{"formula": "MoWS4", "sg": "Cm", "case": "two-dimensional crystal, 2 layers", "xc": "HSE06@PBE", "remark": "doubtful", "ionization energy [eV]": 5.61}
{"formula": "AlGaNAs", "sg": "P3m1", "case": "(11-20) surface, 3.6 Å film", "xc": "LDA+SOC", "ionization energy [eV]": 5.69}
{"formula": "InB2N3", "case": "two-dimensional crystal", "xc": "LDA", "ionization energy [eV]": 5.55}
{"formula": "Hg2SeTe", "sg": "P3m1", "case": "(11-20) surface, 6.7 Å film", "xc": "HSE06", "ionization energy [eV]": 5.73}
{"formula": "SbPbAsO6", "sg": "P312", "case": "(11-20) surface, 7.8 Å film", "xc": "r2SCAN", "ionization energy [eV]": 7.49}
{"formula": "Ta2O5", "sg": "Pmmn", "case": "(010) surface, 6.5 Å film", "xc": "PBEsol", "ionization energy [eV]": 5.65}
{"formula": "chalcopyrite GaCuTe2", "sg": "I-42d", "case": "(110) surface, 6.4 Å film", "xc": "HSE03", "ionization energy [eV]": 5.39}
{"formula": "B1 AlN", "case": "(110) surface, 4.3 Å film", "xc": "LAK", "ionization energy [eV]": 4.42, "observed": "AlN (P63mc): ionisation energy = 9.5 eV (air-exposed epitaxial film, unchanged after sputter and anneal, synchrotron ARUPS)"}
{"formula": "Ge2SSe", "sg": "P2_1/m", "case": "two-dimensional crystal, 2 layers", "xc": "rev-vdW-DF2", "ionization energy [eV]": 4.88, "observed": "Ge2SSe (alloy, Pnma): ionisation energy = 5.6 eV (XPS)"}
{"formula": "Sn3S2Se4", "case": "sheet", "xc": "PBEsol", "ionization energy [eV]": 6.16}
{"formula": "In3NAsSb", "sg": "P3m1", "case": "(11-20) surface, 4.2 Å film", "xc": "PBEsol", "ionization energy [eV]": 5.19}
{"formula": "monoclinic Li2CO3", "case": "(001) surface, 8.4 Å film", "xc": "r2SCAN", "ionization energy [eV]": 6.44}
{"formula": "Ta2BaO6", "sg": "Pbam", "case": "(100) surface, 12.2 Å film", "xc": "HSE06@PBE", "ionization energy [eV]": 7.05}
{"formula": "BeCl2", "sg": "P-3m1", "case": "two-dimensional crystal, 1 layer", "xc": "rev-vdW-DF2", "ionization energy [eV]": 7.79}
{"formula": "Al2SeS", "sg": "R3m", "case": "two-dimensional crystal, 1 layer", "xc": "PBEsol+D3", "remark": "doubtful", "ionization energy [eV]": 6.12}
{"formula": "Hg2GeO4", "sg": "Fddd", "case": "two-dimensional crystal, 1 layer", "xc": "HSE06@PBE", "ionization energy [eV]": 8.21}
{"formula": "wurtzite SiGe", "case": "(10-10) surface, 13.5 Å film, hydrogen-capped", "xc": "HSE06@PBE", "ionization energy [eV]": 4.69}
{"formula": "m-HfO2", "case": "(001) surface, 7.8 Å film", "xc": "PBE", "ionization energy [eV]": 7.21}
{"formula": "GaInS3", "sg": "R3c", "case": "(11-20) surface, 6.4 Å film", "xc": "PBE0@PBE", "ionization energy [eV]": 7.24}
{"formula": "GeSiN2O", "sg": "P2_1", "case": "(001) surface, 14.4 Å film", "xc": "r2SCAN+D3(BJ)-ATM", "ionization energy [eV]": 6.70}
{"formula": "NbN", "sg": "I4_1md", "case": "(110) surface, 5.1 Å film", "xc": "PBEsol", "ionization energy [eV]": 3.07}
{"formula": "γ-AlLiO2", "case": "(001) surface, 7.8 Å film", "xc": "PBEsol", "ionization energy [eV]": 6.34}
{"formula": "Cd2AsPSe6", "sg": "R3", "case": "two-dimensional crystal, 2 layers", "xc": "rVV10", "remark": "doubtful", "ionization energy [eV]": 5.93}
{"formula": "Sb2Te3", "case": "neutral Te vacancy (6-fold site) in a sheet, 35-atom cell", "xc": "HSE06", "remark": "doubtful: the step to a band edge, which was taken from another method's bands, may not hold here", "ionization energy [eV]": 4.54}
{"formula": "In2TeSe", "sg": "R3m", "case": "two-dimensional crystal, 1 layer", "xc": "PBE+D3(BJ)", "remark": "doubtful", "ionization energy [eV]": 5.29}
{"formula": "γ-In2S3", "sg": "P-3m1", "case": "sheet, 3 layers", "xc": "HSE06@PBE", "ionization energy [eV]": 7.28}
{"formula": "CdPbSe2", "sg": "Pmn2_1", "case": "(100) surface, 8.1 Å film", "xc": "r2SCAN", "ionization energy [eV]": 5.41}
{"formula": "GaInN2", "sg": "R3m", "case": "(11-20) surface, 6.8 Å film", "xc": "HSE06@PBE", "ionization energy [eV]": 6.20}
{"formula": "InBP2", "sg": "R3m", "case": "(11-20) surface, 5.4 Å film", "xc": "PBEsol", "ionization energy [eV]": 4.29}
{"formula": "BiSb3Se3Te3", "case": "two-dimensional crystal", "xc": "PBEsol+D3(BJ)", "remark": "doubtful", "ionization energy [eV]": 5.64}
{"formula": "Sn2Hf2TeS3Se4", "case": "two-dimensional crystal", "xc": "PBE", "ionization energy [eV]": 5.86}
{"formula": "SnS2", "case": "neutral S vacancy in a sheet, 36-atom cell", "xc": "PBEsol", "ionization energy [eV]": 5.84}